Calculated properties

C6H2Cl2O4 (P21/c, No. 14) was studied in r²SCAN+D3(BJ), where its computed smallest direct gap equals 1.072 eV. Within HISS, mercury chromite (I41/amd, No. 141) ((100) biaxial strain, ε_∥ = -3%, ε_⊥ = 0) is found to have a computed smallest direct gap of 4.164 eV and a largest spin moment on one atom of 2.455 μB. Experiment gives HgCr2O4 (Fd-3m) an ordered moment of 1.74 μB (for Cr, assuming a single magnetic phase, at a low temperature, by neutron diffraction, on a polycrystal). Within PBE0+SOC, Ti2CaBaO6 (Pmm2, No. 25) is found to have a computed smallest direct gap of 4.734 eV. antiperovskite Sr3GeO (Pnma, No. 62) (uniaxial strain ∥ [010]: +1.2%) was studied in HSE (remark: doubtful: the k-mesh, or the interpolation on it, may be too coarse), where its computed smallest direct gap equals 0.810 eV.